Crystal, measured, Functional, Atomic volume [Å^3/atom]
CaCu5-type lanthanum pentanickel, volume = 14.42 Å³/atom (diffraction), BEEF-vdW, 14.6